{"compound": "SbAlP2", "space_group": "P3m1", "method": "PET-OMAD-S (machine-learned potential)", "softest optical mode frequency at q = 0 (negative if unstable) [cm⁻¹]": 42.82}
{"compound": "TaVMoP3", "space_group": "P-6", "method": "DFT (PBEsol)", "E_f [eV/atom]": -0.90}
{"compound": "VCd3", "space_group": "I4/mmm, no. 139", "method": "PET-OMat-S (machine-learned potential)", "remark": "doubtful: it relaxed to a cell whose proportions differ from the given one's by over 8%", "softest optical mode frequency at q = 0 (negative if unstable) [cm⁻¹]": 92.52}
{"compound": "PtS", "space_group": "P42/mmc", "system": "at 16 GPa", "method": "r2SCAN meta-GGA", "relative volume variation [%]": -9.242}
{"compound": "GaAl2AsSb2", "space_group": "I-4m2, no. 119", "method": "DFT (PBEsol)", "reciprocal of the direction-averaged inverse hole effective mass [m_e]": 0.110, "polycrystalline shear modulus in the Voigt-Reuss-Hill approximation [GPa]": 32.50, "aggregate Young's modulus Y (VRH) [GPa]": 82.26, "stiffness matrix element C11 [GPa]": 108.8, "stiffness matrix element C12 [GPa]": 24.44}
{"compound": "NiAgCu2", "space_group": "I4/mmm, no. 139", "method": "r2SCAN meta-GGA", "remark": "doubtful", "density of states within about 0.2 eV of the Fermi energy [states/eV per atom]": 0.410}
{"compound": "BN", "space_group": "Fm-3m", "experimental value": "BN (h-BN, P63/mmc): band gap 6.1 eV", "method": "HSE06 hybrid DFT", "calculated E_gap [eV]": 2.29}
{"compound": "CsSnAs", "space_group": "P6_3mc, no. 186", "method": "DFT (PBEsol)", "reciprocal of the direction-averaged inverse hole effective mass [m_e]": 0.253, "polycrystalline shear modulus in the Voigt-Reuss-Hill approximation [GPa]": 15.98, "aggregate Young's modulus Y (VRH) [GPa]": 39.95, "stiffness matrix element C11 [GPa]": 47.65, "stiffness matrix element C12 [GPa]": 18.39}
{"compound": "YGaN2", "space_group": "P-4m2, no. 115", "system": "(001) in-plane biaxial strain of -3%, no out-of-plane cell relaxation", "method": "PBE0@PBE", "calculated E_gap [eV]": 2.43}
{"compound": "Mg3ZnO4", "space_group": "Pm-3m", "system": "-3% biaxial strain in the (001) plane", "method": "DFT (PBE)", "strain energy [meV/atom]": 17.85, "mean in-plane stress (negative in compression) [GPa]": -10.24}
{"compound": "calcium hexaboride", "space_group": "Pm-3m, no. 221", "experimental value": "volume 10.21 Å³/atom (diffraction)", "method": "r2SCAN meta-GGA", "average volume per atom [Å3/atom]": 10.1}
{"compound": "rock salt barium sulfide", "space_group": "Fm-3m, no. 225", "system": "+0.75% equibiaxial strain in (111)", "method": "RPBE", "reciprocal of the direction-averaged inverse hole effective mass [m_e]": 0.625}
{"compound": "SnB3", "space_group": "R-3m, no. 166", "method": "DFT (PBEsol)", "softest optical mode frequency at q = 0 (negative if unstable) [cm⁻¹]": 137.2, "basal-plane resistivity due to electron-phonon scattering at 300 K [uOhm cm]": 21.16, "c-axis ρe-ph at 300 K [uOhm cm]": 8.107, "electron-phonon interaction constant lambda": 0.525, "electronic mean free path at T = 300 K [nm]": 12.40}
{"compound": "cubic gallium phosphide", "experimental value": "band gap 2.26 eV (cubic, 300 K)", "method": "HSE06+D3(BJ)", "calculated E_gap [eV]": 2.25}
{"compound": "TiSiC2", "space_group": "R3m", "method": "r2SCAN meta-GGA", "reciprocal of the direction-averaged inverse hole effective mass [m_e]": 1.365}
{"compound": "TiMo3", "space_group": "Cmmm, no. 65", "method": "AM05", "average volume per atom [Å3/atom]": 15.3}